Relaxed structures from a DFT study of I on Si's site in MoSi2 (P6222)

They can include metastable forms and reference structures, such as a clean host or a free molecule. Learned potentials proposed many of the starting structures, and made any amorphous part.

A periodic cell (IMo24Si47, charge +3), relaxed in HSE06 with forces of up to 0.19 eV/Å left:
72
Lattice="0 -7.9397 -6.5772 0 -7.9397 6.5772 -9.1679 0 -6.5772" pbc="T T T"
Si -8.019 -8.616 -10.93
Mo -8.037 -9.931 -8.763
Si -5.711 -8.59 -8.768
Si -8.045 -7.285 -8.76
Mo -5.731 -5.951 -8.768
Si -7.999 -4.618 -8.759
I -9.16 -14.587 -6.582
Si -6.77 -13.138 -6.568
Mo -4.572 -11.898 -6.575
Si -6.864 -10.593 -6.582
Si -4.599 -9.243 -6.588
Mo -6.875 -7.941 -6.58
Mo -2.301 -7.935 -6.582
Si -9.162 -6.646 -6.58
Si -4.591 -6.646 -6.582
Si -6.88 -5.266 -6.582
Mo -9.167 -3.962 -6.574
Mo -4.592 -3.959 -6.572
Si -6.859 -2.667 -6.576
Si -5.699 -15.231 -4.375
Mo -7.997 -13.888 -4.366
Si -5.722 -12.553 -4.361
Si -7.998 -11.261 -4.378
Si -3.419 -11.252 -4.387
Mo -5.729 -9.926 -4.391
Mo -1.157 -9.907 -4.388
Si -8.034 -8.631 -4.439
Si -3.485 -8.606 -4.385
Si -5.716 -7.289 -4.396
Mo -3.433 -5.962 -4.383
Mo -8.022 -5.947 -4.41
Si -5.748 -4.618 -4.386
Si -1.186 -4.604 -4.355
Si -8.003 -3.315 -4.389
Si -3.432 -3.312 -4.383
Mo -5.737 -1.982 -4.382
Si -1.239 -7.343 -4.22
Si -7.942 -7.343 -2.37
Si -3.48 -15.231 -2.205
Mo -1.171 -13.892 -2.223
Si -3.439 -12.554 -2.214
Si -5.755 -11.256 -2.191
Si -1.18 -11.261 -2.2
Mo -8.013 -9.909 -2.196
Mo -3.439 -9.928 -2.193
Si -5.68 -8.606 -2.192
Si -3.462 -7.29 -2.183
Mo -5.743 -5.962 -2.195
Mo -1.148 -5.947 -2.176
Si -7.981 -4.602 -2.225
Si -3.415 -4.617 -2.189
Si -5.746 -3.317 -2.194
Si -1.176 -3.317 -2.19
Mo -3.434 -1.982 -2.199
Si -1.132 -8.628 -2.142
Si -2.409 -13.15 -0.013
Mo -0.001 -11.923 0.005
Si -2.287 -10.595 0.002
Si -4.577 -9.243 0.009
Si -0.007 -9.231 -0.004
Mo -6.862 -7.941 0.012
Mo -2.292 -7.942 0.007
Si -4.565 -6.646 0.002
Si -2.301 -5.266 0
Si -2.298 -2.67 -0.002
Si -0.012 -1.462 -0.006
Mo -1.136 -9.929 2.182
Si -3.452 -8.59 2.193
Si -1.134 -7.284 2.18
Mo -3.441 -5.95 2.185
Si -1.168 -4.618 2.181
Si -1.143 -8.613 4.351

A periodic cell (IMo24Si47, charge +2, net moment 1 μB), relaxed in HSE06 with forces of up to 0.19 eV/Å left:
72
Lattice="0 -7.9397 -6.5772 0 -7.9397 6.5772 -9.1679 0 -6.5772" pbc="T T T"
Si -8.033 -8.609 -10.943
Mo -8.027 -9.923 -8.768
Si -5.713 -8.588 -8.768
Si -8.047 -7.286 -8.763
Mo -5.726 -5.947 -8.765
Si -7.998 -4.62 -8.759
I -9.161 -14.571 -6.596
Si -6.772 -13.145 -6.57
Si -6.863 -10.592 -6.583
Si -4.597 -9.237 -6.586
Mo -6.877 -7.941 -6.579
Mo -2.329 -7.941 -6.578
Si -9.163 -6.65 -6.579
Si -4.591 -6.646 -6.582
Si -6.88 -5.266 -6.584
Mo -4.594 -3.958 -6.568
Si -6.859 -2.668 -6.58
Si -5.696 -15.23 -4.371
Si -5.728 -12.549 -4.361
Si -7.995 -11.265 -4.38
Si -3.417 -11.25 -4.388
Mo -5.726 -9.92 -4.389
Mo -1.152 -9.928 -4.382
Si -8.038 -8.631 -4.435
Si -3.479 -8.607 -4.386
Si -5.714 -7.292 -4.396
Mo -8.018 -5.95 -4.411
Mo -3.434 -5.957 -4.38
Si -5.75 -4.614 -4.387
Si -1.182 -4.611 -4.356
Si -8.003 -3.313 -4.389
Si -3.43 -3.312 -4.381
Mo -5.734 -1.979 -4.382
Mo -7.991 -13.872 -4.334
Si -1.232 -7.346 -4.227
Si -7.942 -7.348 -2.362
Si -3.478 -15.23 -2.205
Mo -1.172 -13.883 -2.236
Si -3.438 -12.553 -2.213
Si -5.756 -11.254 -2.191
Si -1.182 -11.261 -2.2
Mo -8.026 -9.92 -2.202
Mo -3.441 -9.927 -2.189
Si -5.68 -8.607 -2.191
Si -3.462 -7.29 -2.183
Mo -5.735 -5.959 -2.201
Mo -1.156 -5.949 -2.168
Si -7.978 -4.6 -2.226
Si -3.415 -4.618 -2.188
Si -5.747 -3.316 -2.194
Si -1.176 -3.318 -2.191
Mo -3.437 -1.983 -2.198
Si -1.129 -8.628 -2.149
Si -2.406 -13.152 -0.013
Mo -0.003 -11.909 -0.006
Si -2.287 -10.597 0.002
Si -4.578 -9.243 0.009
Si -0.008 -9.23 -0.008
Mo -6.843 -7.954 0.001
Mo -2.288 -7.943 0.009
Si -4.565 -6.646 0.003
Si -2.303 -5.269 0.002
Mo -4.576 -3.963 0.001
Mo -0.002 -3.966 0.004
Si -2.3 -2.672 -0.002
Si -0.013 -1.46 0
Mo -1.14 -9.928 2.181
Si -3.451 -8.589 2.194
Si -1.129 -7.288 2.184
Mo -3.444 -5.95 2.187
Si -1.169 -4.619 2.181
Si -1.137 -8.613 4.364

A periodic cell (IMo24Si47, charge +1, net moment 2 μB), relaxed in HSE06:
72
Lattice="0 -7.9397 -6.5772 0 -7.9397 6.5772 -9.1679 0 -6.5772" pbc="T T T"
Si -8.027 -8.595 -10.949
Mo -8.027 -9.923 -8.778
Si -5.711 -8.586 -8.774
Si -8.053 -7.291 -8.755
Mo -5.721 -5.949 -8.756
Si -7.993 -4.612 -8.752
Si -6.776 -13.154 -6.556
Mo -9.158 -11.89 -6.552
Mo -4.578 -11.898 -6.58
Si -6.861 -10.593 -6.583
Si -4.595 -9.238 -6.589
Mo -6.876 -7.944 -6.582
Mo -2.317 -7.944 -6.592
Si -9.163 -6.654 -6.576
Si -4.584 -6.647 -6.582
Si -6.878 -5.265 -6.582
Mo -4.59 -3.955 -6.562
Si -6.856 -2.669 -6.582
Si -5.719 -15.218 -4.381
Si -5.729 -12.551 -4.356
Si -7.99 -11.263 -4.373
Si -3.422 -11.252 -4.388
Mo -5.723 -9.918 -4.389
Mo -1.157 -9.926 -4.389
Si -8.036 -8.631 -4.436
Si -3.474 -8.605 -4.387
Si -5.711 -7.291 -4.394
Mo -8.015 -5.951 -4.415
Mo -3.428 -5.96 -4.381
Si -5.751 -4.613 -4.387
Si -8.001 -3.313 -4.389
Si -3.427 -3.315 -4.382
Mo -5.733 -1.981 -4.379
Mo -8.005 -13.86 -4.282
Si -1.175 -4.616 -4.346
Si -1.215 -7.334 -4.22
Si -7.955 -7.349 -2.363
Mo -1.18 -13.908 -2.279
Si -3.481 -15.23 -2.214
Si -3.439 -12.556 -2.214
Si -5.756 -11.252 -2.189
Si -1.176 -11.268 -2.196
Mo -8.028 -9.934 -2.208
Mo -3.441 -9.931 -2.191
Si -5.681 -8.613 -2.19
Si -3.462 -7.29 -2.181
Mo -5.734 -5.951 -2.206
Si -7.989 -4.599 -2.213
Si -3.417 -4.618 -2.188
Si -5.751 -3.316 -2.194
Si -1.176 -3.321 -2.191
Mo -3.439 -1.987 -2.2
Si -1.131 -8.632 -2.149
Mo -1.169 -5.949 -2.148
I -0.01 -14.56 -0.028
Si -2.397 -13.15 -0.017
Si -2.286 -10.596 0.003
Si -4.581 -9.242 0.008
Si -0.006 -9.234 -0.01
Mo -6.809 -7.968 -0.028
Mo -2.29 -7.95 0.008
Si -4.57 -6.649 0.002
Si -2.306 -5.266 0.003
Mo -0.001 -3.962 0.008
Si -2.3 -2.671 -0.004
Si -0.006 -1.454 -0.004
Mo -1.144 -9.927 2.183
Si -3.46 -8.587 2.191
Si -1.136 -7.298 2.179
Mo -3.452 -5.942 2.177
Si -1.176 -4.615 2.176
Si -1.131 -8.616 4.359

A periodic cell (IMo24Si47, charge -1), relaxed in HSE06 with forces of up to 0.16 eV/Å left:
72
Lattice="0 -7.9397 -6.5772 0 -7.9397 6.5772 -9.1679 0 -6.5772" pbc="T T T"
Si -8.043 -8.576 -10.983
Mo -8.017 -9.935 -8.811
Si -5.702 -8.589 -8.792
Si -8.056 -7.306 -8.766
Si -7.977 -4.616 -8.751
Mo -5.694 -5.944 -8.747
Si -6.788 -13.142 -6.551
Si -6.852 -10.584 -6.585
Si -9.163 -9.251 -6.598
Si -4.59 -9.233 -6.596
Mo -6.869 -7.96 -6.601
Mo -2.321 -7.926 -6.607
Si -9.156 -6.668 -6.589
Si -4.567 -6.65 -6.59
Si -6.866 -5.264 -6.593
Mo -9.164 -3.967 -6.582
Si -6.854 -2.669 -6.593
Mo -9.1 -11.838 -6.433
Mo -7.989 -5.97 -4.451
Si -5.722 -15.211 -4.394
Si -5.712 -12.55 -4.361
Si -7.947 -11.257 -4.353
Si -3.416 -11.248 -4.396
Mo -5.696 -9.903 -4.386
Mo -1.154 -9.946 -4.4
Si -8.028 -8.641 -4.444
Si -3.446 -8.608 -4.396
Si -5.706 -7.288 -4.401
Mo -3.421 -5.961 -4.387
Si -5.75 -4.615 -4.392
Si -7.997 -3.325 -4.398
Si -3.421 -3.317 -4.385
Mo -5.728 -1.978 -4.391
Si -1.172 -7.325 -4.255
Si -1.158 -4.631 -4.332
Mo -7.966 -13.84 -4.236
Si -7.977 -7.366 -2.379
Si -3.481 -15.237 -2.242
Si -3.415 -12.565 -2.231
Si -5.737 -11.251 -2.194
Si -1.149 -11.31 -2.185
Mo -8.028 -9.956 -2.218
Mo -3.429 -9.935 -2.192
Si -5.676 -8.609 -2.196
Si -1.124 -8.647 -2.171
Si -3.456 -7.29 -2.191
Mo -5.725 -5.946 -2.215
Si -8.032 -4.61 -2.196
Si -3.419 -4.618 -2.196
Si -5.763 -3.318 -2.2
Si -1.172 -3.327 -2.198
Mo -3.444 -1.99 -2.198
Mo -1.173 -5.957 -2.145
I -0.051 -14.469 -0.138
Mo -6.806 -7.981 -0.054
Si -2.383 -13.145 -0.027
Mo -4.58 -11.894 0.013
Si -2.269 -10.603 0
Si -4.584 -9.244 0
Mo -2.283 -7.963 -0.008
Si -4.581 -6.65 -0.015
Si -2.307 -5.269 -0.01
Mo -4.579 -3.951 -0.016
Si -2.297 -2.675 -0.011
Si 0 -1.431 -0.013
Si -1.125 -7.341 2.139
Mo -3.479 -5.937 2.146
Si -1.184 -4.618 2.147
Mo -1.165 -9.926 2.192
Si -3.454 -8.592 2.178
Mo -1.174 -6.042 4.152
Si -1.105 -8.627 4.35

A periodic cell (IMo24Si47, charge -2, net moment 1 μB), relaxed in HSE06 with forces of up to 0.20 eV/Å left:
72
Lattice="0 -7.9397 -6.5772 0 -7.9397 6.5772 -9.1679 0 -6.5772" pbc="T T T"
Si -8.037 -8.575 -10.997
Mo -8.016 -9.938 -8.809
Si -5.696 -8.589 -8.794
Si -8.055 -7.313 -8.767
Si -7.983 -4.616 -8.75
Mo -5.694 -5.947 -8.749
Si -6.853 -10.59 -6.584
Si -9.166 -9.256 -6.603
Si -4.588 -9.241 -6.596
Mo -6.872 -7.966 -6.605
Si -9.157 -6.672 -6.596
Si -4.572 -6.659 -6.591
Si -6.864 -5.267 -6.599
Mo -4.586 -3.959 -6.569
Si -6.854 -2.672 -6.601
Si -6.803 -13.148 -6.548
Mo -2.364 -7.971 -6.541
Mo -9.094 -11.842 -6.421
Mo -7.979 -5.977 -4.465
Si -5.738 -15.212 -4.408
Si -5.718 -12.56 -4.364
Si -3.419 -11.254 -4.401
Mo -1.136 -9.957 -4.392
Mo -5.709 -9.909 -4.383
Si -8.035 -8.645 -4.448
Si -3.455 -8.615 -4.389
Si -5.715 -7.292 -4.405
Mo -3.433 -5.956 -4.383
Si -5.749 -4.621 -4.395
Si -7.997 -3.326 -4.401
Si -3.425 -3.32 -4.389
Mo -5.73 -1.983 -4.386
Si -7.951 -11.259 -4.35
Si -1.168 -7.325 -4.269
Si -1.164 -4.636 -4.33
Mo -7.975 -13.837 -4.223
Si -7.978 -7.367 -2.387
Si -3.465 -15.236 -2.219
Si -3.407 -12.578 -2.237
Si -5.739 -11.257 -2.197
Si -1.143 -11.318 -2.192
Mo -8.043 -9.956 -2.226
Mo -3.429 -9.941 -2.199
Si -5.675 -8.616 -2.203
Si -1.122 -8.646 -2.181
Si -3.461 -7.297 -2.195
Mo -5.731 -5.949 -2.214
Si -8.037 -4.615 -2.202
Si -3.425 -4.623 -2.199
Si -5.767 -3.321 -2.204
Si -1.176 -3.322 -2.2
Mo -3.445 -1.998 -2.211
Mo -1.177 -5.964 -2.146
I -0.052 -14.447 -0.162
Mo -6.791 -8.008 -0.087
Si -2.39 -13.159 -0.03
Si -2.271 -10.612 -0.007
Si -4.588 -9.254 -0.004
Mo -2.285 -7.971 -0.017
Si -4.585 -6.659 -0.017
Si -2.312 -5.268 -0.016
Mo -4.579 -3.953 -0.016
Mo 0 -3.967 -0.011
Si -2.303 -2.677 -0.01
Si -0.009 -1.427 -0.013
Si -1.125 -7.35 2.125
Mo -3.484 -5.941 2.135
Si -1.179 -4.618 2.133
Mo -1.174 -9.927 2.184
Si -3.461 -8.59 2.178
Mo -1.17 -6.027 4.107
Si -1.131 -8.617 4.356

A periodic cell (IMo24Si47, net moment 1 μB), relaxed in HSE06 with forces of up to 0.15 eV/Å left:
72
Lattice="0 -7.9397 -6.5772 0 -7.9397 6.5772 -9.1679 0 -6.5772" pbc="T T T"
Si -8.036 -8.597 -10.972
Mo -8.02 -9.925 -8.79
Si -5.714 -8.591 -8.785
Si -8.06 -7.301 -8.761
Mo -5.715 -5.956 -8.759
Si -7.995 -4.615 -8.75
Si -6.78 -13.177 -6.562
Mo -9.166 -11.887 -6.587
Si -6.863 -10.604 -6.591
Si -4.596 -9.244 -6.597
Mo -6.879 -7.954 -6.589
Mo -2.348 -7.966 -6.6
Si -4.585 -6.659 -6.588
Si -6.879 -5.275 -6.589
Mo -4.593 -3.964 -6.566
Si -6.855 -2.681 -6.597
Si -5.729 -15.221 -4.399
Si -5.739 -12.56 -4.362
Si -7.989 -11.275 -4.379
Si -3.421 -11.262 -4.398
Mo -1.151 -9.956 -4.394
Mo -5.721 -9.924 -4.392
Si -8.045 -8.638 -4.438
Si -3.469 -8.618 -4.399
Si -5.71 -7.304 -4.402
Mo -8.014 -5.968 -4.42
Mo -3.428 -5.964 -4.387
Si -5.752 -4.617 -4.394
Si -1.174 -4.633 -4.354
Si -8.001 -3.319 -4.397
Si -3.425 -3.325 -4.386
Mo -5.734 -1.988 -4.385
Mo -8.003 -13.835 -4.237
Si -1.208 -7.342 -4.232
Si -7.948 -7.365 -2.356
Mo -1.179 -13.9 -2.273
Si -3.484 -15.24 -2.217
Si -3.441 -12.566 -2.22
Si -5.76 -11.261 -2.198
Si -1.178 -11.272 -2.209
Mo -8.051 -9.952 -2.226
Mo -3.438 -9.942 -2.2
Si -5.675 -8.628 -2.205
Si -1.128 -8.64 -2.164
Si -3.46 -7.301 -2.19
Mo -5.722 -5.958 -2.222
Si -7.979 -4.609 -2.224
Si -3.421 -4.631 -2.195
Si -5.75 -3.324 -2.202
Si -1.177 -3.332 -2.2
Mo -3.443 -1.999 -2.208
Mo -1.183 -5.963 -2.147
Mo -6.782 -8.005 -0.074
I -0.014 -14.569 -0.043
Si -2.395 -13.16 -0.021
Si -2.288 -10.607 -0.006
Si -4.581 -9.252 -0.002
Si -0.007 -9.246 -0.022
Mo -2.286 -7.961 0.004
Si -4.571 -6.663 -0.005
Si 0.001 -6.667 -0.004
Si -2.311 -5.278 -0.002
Mo -4.583 -3.974 -0.008
Mo -0.006 -3.977 0.004
Si -2.305 -2.684 -0.012
Si -0.004 -1.462 -0.008
Mo -1.147 -9.938 2.171
Si -3.463 -8.597 2.184
Si -1.13 -7.312 2.179
Mo -3.448 -5.956 2.176
Si -1.175 -4.627 2.17
Si -1.131 -8.627 4.366

A periodic cell (IMo24Si47, charge +1), relaxed in HSE06 with forces of up to 0.13 eV/Å left:
72
Lattice="0 -7.9397 -6.5772 0 -7.9397 6.5772 -9.1679 0 -6.5772" pbc="T T T"
Si -8.048 -8.613 -10.957
Mo -8.019 -9.925 -8.772
Si -5.716 -8.596 -8.769
Si -8.052 -7.295 -8.766
Mo -5.723 -5.954 -8.764
Si -8 -4.629 -8.758
I -9.165 -14.566 -6.602
Si -6.774 -13.163 -6.571
Si -6.862 -10.602 -6.583
Si -4.596 -9.238 -6.585
Mo -6.878 -7.952 -6.58
Mo -2.351 -7.95 -6.578
Si -9.165 -6.665 -6.579
Si -4.592 -6.655 -6.582
Si -6.881 -5.276 -6.585
Mo -4.597 -3.968 -6.564
Si -6.858 -2.681 -6.585
Si -5.691 -15.24 -4.371
Si -5.732 -12.555 -4.362
Si -7.991 -11.279 -4.38
Si -3.417 -11.258 -4.39
Mo -1.147 -9.956 -4.38
Mo -5.722 -9.924 -4.387
Si -8.045 -8.639 -4.431
Si -3.474 -8.619 -4.388
Si -5.712 -7.303 -4.395
Mo -8.017 -5.963 -4.411
Mo -3.436 -5.96 -4.379
Si -5.752 -4.619 -4.387
Si -1.18 -4.626 -4.354
Si -8.003 -3.32 -4.389
Si -3.431 -3.321 -4.377
Mo -5.731 -1.987 -4.382
Mo -7.986 -13.861 -4.3
Si -1.226 -7.356 -4.233
Si -7.94 -7.363 -2.351
Mo -1.175 -13.886 -2.25
Si -3.479 -15.239 -2.205
Si -3.438 -12.561 -2.213
Si -5.759 -11.262 -2.194
Si -1.186 -11.271 -2.201
Mo -8.043 -9.942 -2.21
Mo -3.441 -9.937 -2.189
Si -5.68 -8.62 -2.19
Si -1.125 -8.638 -2.155
Si -3.461 -7.3 -2.184
Mo -5.726 -5.966 -2.206
Mo -1.165 -5.96 -2.16
Si -7.976 -4.611 -2.225
Si -3.414 -4.629 -2.187
Si -5.748 -3.325 -2.194
Si -1.176 -3.329 -2.191
Mo -3.438 -1.992 -2.195
Si -2.402 -13.163 -0.014
Mo -0.006 -11.904 -0.017
Si -2.288 -10.608 0.001
Si -4.579 -9.252 0.009
Si -0.009 -9.239 -0.012
Mo -6.816 -7.984 -0.009
Mo -2.285 -7.953 0.011
Si -4.563 -6.656 0.004
Si -2.304 -5.281 0.004
Mo -4.579 -3.977 -0.001
Mo -0.004 -3.981 0.005
Si -2.303 -2.683 -0.001
Si -0.008 -1.468 0.005
Mo -1.144 -9.938 2.178
Si -3.45 -8.599 2.195
Si -1.125 -7.305 2.188
Mo -3.443 -5.959 2.19
Si -1.169 -4.629 2.18
Si -1.129 -8.624 4.377

A periodic cell (IMo24Si47, charge -1, net moment 2 μB), relaxed in HSE06 with forces of up to 0.20 eV/Å left:
72
Lattice="0 -7.9397 -6.5772 0 -7.9397 6.5772 -9.1679 0 -6.5772" pbc="T T T"
Si -8.035 -8.573 -10.97
Mo -8.026 -9.935 -8.795
Si -5.698 -8.586 -8.777
Si -8.055 -7.306 -8.75
Mo -5.692 -5.943 -8.73
Si -7.978 -4.607 -8.737
Mo -4.578 -11.882 -6.576
Si -6.853 -10.582 -6.57
Si -4.586 -9.241 -6.585
Mo -6.874 -7.956 -6.592
Si -9.16 -6.663 -6.582
Si -4.576 -6.655 -6.577
Si -6.866 -5.258 -6.584
Mo -4.588 -3.947 -6.556
Si -6.859 -2.657 -6.58
Si -6.803 -13.134 -6.534
Mo -2.352 -7.967 -6.534
Mo -9.089 -11.863 -6.422
Mo -7.987 -5.965 -4.45
Si -5.745 -15.204 -4.379
Si -3.424 -11.246 -4.386
Mo -5.717 -9.904 -4.37
Mo -1.147 -9.935 -4.378
Si -8.036 -8.641 -4.445
Si -3.462 -8.606 -4.377
Si -5.719 -7.287 -4.394
Mo -3.435 -5.956 -4.373
Si -5.751 -4.615 -4.382
Si -8 -3.318 -4.389
Si -3.425 -3.319 -4.378
Mo -5.734 -1.976 -4.376
Si -5.72 -12.555 -4.346
Si -7.964 -11.254 -4.336
Si -1.161 -4.637 -4.319
Mo -7.98 -13.842 -4.218
Si -1.172 -7.313 -4.246
Mo -1.183 -13.961 -2.432
Si -7.981 -7.35 -2.393
Si -3.47 -15.231 -2.205
Si -3.42 -12.573 -2.222
Si -1.151 -11.299 -2.18
Si -5.742 -11.248 -2.182
Mo -8.03 -9.924 -2.203
Mo -3.438 -9.93 -2.186
Si -5.682 -8.603 -2.185
Si -1.131 -8.634 -2.162
Si -3.462 -7.29 -2.181
Mo -5.746 -5.949 -2.195
Si -8.032 -4.601 -2.195
Si -3.428 -4.618 -2.184
Si -5.766 -3.315 -2.191
Si -1.179 -3.321 -2.189
Mo -3.444 -1.996 -2.207
Mo -1.178 -5.955 -2.129
I -0.039 -14.483 -0.146
Si -2.397 -13.151 -0.021
Si -2.279 -10.606 0.007
Si 0.001 -9.256 -0.017
Si -4.591 -9.247 0.011
Mo -6.827 -7.97 -0.05
Mo -2.291 -7.967 0.001
Si -4.588 -6.652 0
Si -2.315 -5.26 -0.002
Mo -0.002 -3.957 0.002
Si -2.305 -2.666 0
Si -0.016 -1.436 0.003
Si -1.134 -7.336 2.138
Mo -3.487 -5.936 2.146
Mo -1.161 -9.931 2.191
Si -3.467 -8.585 2.19
Si -1.183 -4.61 2.151
Si -1.149 -8.616 4.352

A periodic cell (IMo24Si47, charge -3, net moment 2 μB), relaxed in HSE06 with forces of up to 0.24 eV/Å left:
72
Lattice="0 -7.9397 -6.5772 0 -7.9397 6.5772 -9.1679 0 -6.5772" pbc="T T T"
Si -8.011 -8.584 -10.939
Mo -8.009 -5.993 -10.64
Mo -7.987 -9.909 -8.791
Si -5.696 -8.572 -8.777
Si -8.058 -7.342 -8.692
Mo -5.674 -5.927 -8.716
Si -7.988 -4.594 -8.698
Si -6.77 -13.146 -6.584
Mo -4.583 -11.881 -6.59
Si -6.885 -10.596 -6.589
Si -4.585 -9.23 -6.597
Mo -6.874 -7.954 -6.573
Si -4.553 -6.649 -6.577
Si -6.857 -5.258 -6.574
Mo -9.166 -3.948 -6.555
Si -6.851 -2.658 -6.594
Mo -2.345 -7.97 -6.526
I -9.087 -14.45 -6.42
Si -5.743 -15.21 -4.39
Si -5.771 -12.57 -4.356
Si -8.05 -11.315 -4.396
Si -3.441 -11.245 -4.404
Mo -5.741 -9.917 -4.396
Mo -1.139 -9.924 -4.374
Si -8.039 -8.63 -4.41
Si -3.479 -8.593 -4.395
Si -5.708 -7.283 -4.398
Mo -7.984 -5.953 -4.445
Mo -3.417 -5.929 -4.388
Si -5.737 -4.596 -4.39
Si -1.113 -4.615 -4.383
Si -7.989 -3.308 -4.386
Si -3.394 -3.309 -4.386
Mo -5.723 -1.971 -4.383
Si -1.188 -7.328 -4.195
Mo -1.22 -13.817 -2.382
Si -8.012 -7.324 -2.319
Si -8.001 -4.617 -2.251
Si -3.431 -15.19 -2.192
Si -3.449 -12.548 -2.227
Si -5.759 -11.236 -2.202
Si -1.232 -11.242 -2.247
Mo -8.05 -9.95 -2.215
Mo -3.464 -9.899 -2.222
Si -5.691 -8.603 -2.22
Si -3.458 -7.272 -2.187
Mo -5.708 -5.935 -2.229
Si -3.417 -4.609 -2.192
Si -5.753 -3.301 -2.199
Si -1.171 -3.312 -2.189
Mo -3.44 -1.969 -2.202
Si -1.124 -8.631 -2.14
Mo -1.207 -5.961 -2.105
Mo -0.083 -11.809 -0.183
Si -2.355 -13.134 -0.062
Mo -6.772 -7.992 -0.101
Mo -4.59 -11.874 0.017
Si -2.297 -10.57 -0.023
Si -0.017 -9.258 0
Si -4.582 -9.241 -0.007
Mo -2.291 -7.957 0.025
Si -4.584 -6.656 -0.008
Si -0.002 -6.657 0.016
Si -2.321 -5.24 0.007
Si -2.294 -2.65 -0.001
Si -0.005 -1.402 -0.004
Mo -3.482 -5.925 2.141
Mo -1.146 -9.923 2.203
Si -3.478 -8.567 2.199
Si -1.122 -7.305 2.18
Si -1.187 -4.595 2.157
Si -1.112 -8.562 4.411

A periodic cell (IMo24Si47, charge -3), relaxed in HSE06 with forces of up to 0.15 eV/Å left:
72
Lattice="0 -7.9397 -6.5772 0 -7.9397 6.5772 -9.1679 0 -6.5772" pbc="T T T"
Si -7.998 -8.574 -10.926
Mo -8.033 -5.979 -10.564
Mo -7.99 -9.908 -8.785
Si -5.706 -8.555 -8.781
Si -8.066 -7.351 -8.652
Mo -5.684 -5.924 -8.689
Si -7.99 -4.567 -8.658
Si -6.74 -13.141 -6.624
Mo -4.59 -11.885 -6.582
Si -6.877 -10.591 -6.587
Si -4.571 -9.223 -6.601
Mo -6.875 -7.953 -6.557
Mo -2.348 -7.979 -6.569
Si -4.547 -6.648 -6.578
Si -6.861 -5.255 -6.557
Si -6.846 -2.644 -6.601
I -8.963 -14.413 -6.386
Si -5.824 -15.186 -4.428
Si -5.792 -12.59 -4.359
Si -8.06 -11.323 -4.383
Si -3.446 -11.251 -4.398
Mo -5.734 -9.919 -4.402
Mo -1.139 -9.923 -4.375
Si -8.045 -8.632 -4.41
Si -3.464 -8.589 -4.407
Si -5.701 -7.287 -4.408
Mo -8.004 -5.947 -4.43
Mo -3.402 -5.934 -4.402
Si -5.735 -4.588 -4.393
Si -1.097 -4.622 -4.367
Si -7.997 -3.289 -4.391
Si -3.385 -3.31 -4.386
Mo -5.737 -1.956 -4.388
Si -1.176 -7.308 -4.197
Mo -1.211 -13.856 -2.336
Si -5.678 -8.618 -2.252
Si -8.019 -7.326 -2.326
Mo -5.689 -5.936 -2.256
Si -7.986 -4.611 -2.264
Si -3.452 -15.2 -2.207
Si -3.461 -12.557 -2.218
Si -5.756 -11.247 -2.205
Si -1.228 -11.248 -2.249
Mo -8.055 -9.955 -2.234
Mo -3.458 -9.914 -2.226
Si -3.445 -7.273 -2.19
Si -3.419 -4.616 -2.199
Si -5.741 -3.296 -2.207
Si -1.175 -3.308 -2.188
Mo -3.448 -1.981 -2.211
Si -1.131 -8.628 -2.147
Mo -1.217 -5.96 -2.082
Mo -0.055 -11.813 -0.201
Mo -6.781 -8.007 -0.194
Si -2.33 -13.14 -0.042
Mo -4.578 -11.868 0.026
Si -2.293 -10.57 -0.021
Si -4.591 -9.253 -0.02
Si -0.015 -9.255 -0.004
Mo -2.299 -7.968 0.028
Si -4.591 -6.672 -0.017
Si -0.014 -6.652 0.034
Si -2.333 -5.238 0.012
Mo -0.009 -3.938 0.032
Si -2.3 -2.641 -0.007
Si -0.006 -1.387 -0.006
Mo -3.493 -5.933 2.142
Mo -1.148 -9.928 2.198
Si -3.5 -8.569 2.195
Si -1.134 -7.315 2.19
Si -1.203 -4.608 2.172
Si -1.111 -8.563 4.42

A periodic cell (IMo24Si47, charge +3), relaxed in DD-RSH-CAM:
72
Lattice="0 -7.9397 -6.5772 0 -7.9397 6.5772 -9.1679 0 -6.5772" pbc="T T T"
Si -8.018 -8.615 -10.931
Mo -8.036 -9.931 -8.764
Si -5.712 -8.591 -8.768
Si -8.044 -7.285 -8.76
Mo -5.732 -5.951 -8.769
Si -8 -4.618 -8.758
I -9.159 -14.585 -6.583
Si -6.771 -13.14 -6.568
Mo -4.572 -11.898 -6.573
Si -6.864 -10.592 -6.582
Si -4.6 -9.244 -6.588
Mo -6.876 -7.941 -6.579
Mo -2.307 -7.939 -6.578
Si -9.161 -6.645 -6.58
Si -4.591 -6.644 -6.582
Si -6.88 -5.268 -6.582
Mo -9.166 -3.964 -6.572
Mo -4.592 -3.959 -6.571
Si -6.859 -2.666 -6.577
Si -5.7 -15.23 -4.376
Mo -7.994 -13.886 -4.362
Si -5.721 -12.553 -4.361
Si -7.999 -11.261 -4.378
Si -3.419 -11.251 -4.387
Mo -5.728 -9.926 -4.391
Mo -1.157 -9.908 -4.387
Si -8.034 -8.632 -4.438
Si -3.484 -8.606 -4.384
Si -5.718 -7.288 -4.396
Mo -3.435 -5.961 -4.384
Mo -8.022 -5.947 -4.412
Si -5.748 -4.619 -4.386
Si -1.184 -4.606 -4.356
Si -8.004 -3.315 -4.389
Si -3.433 -3.311 -4.383
Mo -5.737 -1.982 -4.383
Si -1.24 -7.342 -4.222
Si -7.941 -7.343 -2.368
Si -3.479 -15.23 -2.204
Mo -1.174 -13.89 -2.23
Si -3.441 -12.555 -2.214
Si -5.754 -11.255 -2.19
Si -1.179 -11.261 -2.2
Mo -8.014 -9.91 -2.198
Mo -3.439 -9.928 -2.193
Si -5.68 -8.606 -2.193
Si -3.46 -7.288 -2.183
Mo -5.741 -5.96 -2.196
Mo -1.148 -5.946 -2.176
Si -7.983 -4.604 -2.223
Si -3.416 -4.618 -2.189
Si -5.745 -3.316 -2.193
Si -1.175 -3.316 -2.19
Mo -3.435 -1.983 -2.199
Si -1.132 -8.629 -2.143
Si -2.409 -13.152 -0.014
Mo -0.001 -11.918 0.007
Si -2.286 -10.594 0.002
Si -4.576 -9.245 0.009
Si -0.008 -9.232 -0.004
Mo -6.856 -7.945 0.01
Mo -2.291 -7.942 0.008
Si -4.564 -6.644 0.001
Si -2.301 -5.268 -0.001
Si -2.297 -2.669 -0.002
Si -0.013 -1.462 -0.006
Mo -1.138 -9.928 2.181
Si -3.451 -8.591 2.194
Si -1.135 -7.283 2.18
Mo -3.442 -5.949 2.184
Si -1.167 -4.618 2.18
Si -1.144 -8.612 4.353
